{"compound": "tetragonal CdSn3O4", "space_group": "P4mm, tetragonal", "method": "MACE-MPA-0+D3(BJ) (machine-learned potential)", "formation enthalpy [eV per atom]": -1.32}
{"compound": "tetragonal Cu2NiO3", "space_group": "P4_2/mmc, tetragonal", "system": "+1.2% uniaxial strain along [110]", "method": "DFT (LDA)", "theoretical bandgap energy [eV]": 0.00}
{"compound": "beta-Si3N4", "method": "RPBE", "CBM effective mass [m_e]": 0.51, "measured": "Si3N4 (amorphous): electron mass 0.5 m_e (film, approximate value)"}
{"compound": "tetragonal Cs2CuF4", "space_group": "I4/mmm, tetragonal", "system": "on the lattice of Cs2AgF4", "method": "DFT-PBE", "spin polarisation of the electronic states near the Fermi level [%]": -99.88, "largest on-site spin moment [μ_B]": 0.703}
{"compound": "monoclinic ordered PtS0.5Se1.5", "space_group": "P2_1/m, monoclinic", "system": "-1.5% uniaxial strain along [001]", "method": "DFT (LDA)", "electronic density of states near the Fermi level (within about 0.4 eV) [states/eV per atom]": 0.234}
{"compound": "monoclinic Eu2Pd4Bi5", "space_group": "P2_1/m, monoclinic", "method": "PBE+U", "largest on-site spin moment [μ_B]": 6.740}
{"compound": "Ba2NbTiO6", "space_group": "P4/mmm", "system": "+2.25% shear strain between [100] and [001]", "method": "DFT (LDA)", "electronic density of states near the Fermi level (within about 0.2 eV) [states/eV per atom]": 0.206, "E_strained − E_unstrained [meV per atom]": 2.250, "shear stress τ [GPa]": 2.511}
{"compound": "L10 CoPd", "method": "DFT (LDA)", "magnetic moment [μB/atom]": 1.11, "measured": "CoPd (alloy, Fm-3m): saturation moment per atom 1.165 μB (magnetic induction)"}
{"compound": "orthorhombic Au4PbSnP4", "space_group": "Amm2, orthorhombic", "system": "-1.5% biaxial strain in the (001) plane", "method": "DFT-PBE", "a [Å]": 11.15, "cell length b [Å]": 3.234, "cell length c [Å]": 11.60, "mass per unit volume [g/cm³]": 9.827, "average nearest-neighbor distance ⟨dNN⟩ [Å]": 2.400, "shortest Pb–neighbor distance in the first coordination shell [Å]": 2.928}
{"compound": "orthorhombic RhCo4Al7", "space_group": "Pmmm, orthorhombic", "method": "SevenNet-l3i5 (machine-learned potential)", "Voigt–Reuss–Hill shear modulus [GPa]": 64.72, "modulus of elasticity (Hill average) [GPa]": 167.6}
{"compound": "LuScAl2O6", "space_group": "P21/c", "method": "DFT-PBEsol", "a [Å]": 5.158, "cell length b [Å]": 5.173, "cell length c [Å]": 9.652, "mass per unit volume [g/cm³]": 5.576, "average nearest-neighbor distance ⟨dNN⟩ [Å]": 1.848, "cell angle beta (conventional cell) [°]": 121.2}
{"compound": "A15 Cr3Ge", "method": "DFT-PBEsol", "volume [Å³/atom]": 11.6}
{"compound": "monoclinic Al3V3N8", "space_group": "Pm, monoclinic", "method": "B3LYP", "theoretical bandgap energy [eV]": 2.02}
{"compound": "hexagonal Os", "space_group": "P6_3/mmc, hexagonal", "method": "DFT (r2SCAN)", "wavenumber of the lowest-lying optical phonon at the Brillouin zone centre (negative if imaginary) [1/cm]": 166.9}
{"compound": "rhombohedral NaNbWO6", "space_group": "R3, rhombohedral", "method": "DFT-PBE", "formation enthalpy [eV per atom]": -2.35}
{"compound": "chalcopyrite CuAlSe2", "method": "PBE+D3(BJ)", "theoretical bandgap energy [eV]": 1.05, "measured": "band gap 2.67 eV (direct)"}